{"formula": "zirconium titanate", "sg": "I-4m2", "case": "+4.5% biaxial strain in (001), no Poisson relaxation", "xc": "HSE06", "calculated band gap [eV]": 3.34, "observed": "unstrained ZrTiO4 (alloy, Pbcn): band gap = 3.65 eV (diffuse reflectance at room temperature)"}
{"formula": "GaIn₃TeSe₃", "sg": "P3m1", "case": "-1.2% (0001) biaxial strain", "xc": "HSE06", "calculated band gap [eV]": 0.83}
{"formula": "ZnCd₂Te₃", "sg": "P3m1", "case": "-3.6% (0001) biaxial strain", "xc": "GGA-PBEsol", "calculated band gap [eV]": 0.55}
{"formula": "Zr₂ScLuO₇", "sg": "Imma", "xc": "GGA-PBEsol", "calculated band gap [eV]": 1.96}
{"formula": "ZrHfSr₂O₆", "sg": "P4/mbm", "xc": "GGA-PBEsol", "calculated band gap [eV]": 3.75}
{"formula": "delafossite CuTaN2", "sg": "R-3m", "case": "-3% uniaxial strain along [1-100]", "xc": "r²SCAN", "calculated band gap [eV]": 0.59, "observed": "unstrained CuTaN2 (R-3m): optical gap = 1.5 eV (powder, diffuse reflectance)"}
{"formula": "WMoS3Se", "sg": "P3m1", "case": "+3% uniaxial strain along [1-100]", "xc": "GFN1-xTB (tight binding)", "calculated band gap [eV]": 0.42}
{"formula": "half-Heusler BiNiLu", "sg": "F-43m", "case": "-0.5% (001) biaxial strain", "xc": "HSE06", "calculated band gap [eV]": 0.21}
{"formula": "NaLiH2", "sg": "P4/mmm", "case": "+2% biaxial strain in the (001) plane", "xc": "HSEsol", "calculated band gap [eV]": 4.51}
{"formula": "BiAuPd₂", "sg": "Fm-3m", "xc": "SCAN", "calculated band gap [eV]": 0.00}
{"formula": "norsethite MgBaC₂O₆", "sg": "R-3m", "case": "+2.25% (10-10) biaxial strain", "xc": "PBE+D3", "calculated band gap [eV]": 4.09}
{"formula": "Au₂Ba₃O₆", "sg": "I4/mmm", "xc": "GGA-PBEsol", "calculated band gap [eV]": 0.00}
{"formula": "NbSc₂PbO₆", "sg": "R32", "xc": "r²SCAN", "calculated band gap [eV]": 0.00}
{"formula": "SnSi₃O₈", "sg": "C2/m", "case": "uniaxial [010] strain of +2%, laterally clamped", "xc": "HSE06@PBE", "calculated band gap [eV]": 4.66}
{"formula": "rubidium hexafluoroantimonate", "sg": "R-3", "case": "+2.4% biaxial strain in (10-10), no Poisson relaxation", "xc": "PBE0@PBE", "calculated band gap [eV]": 8.23}
{"formula": "zincblende hafnium carbide", "case": "uniaxial [111] strain of +2.4%", "xc": "rev-vdW-DF2", "calculated band gap [eV]": 0.20}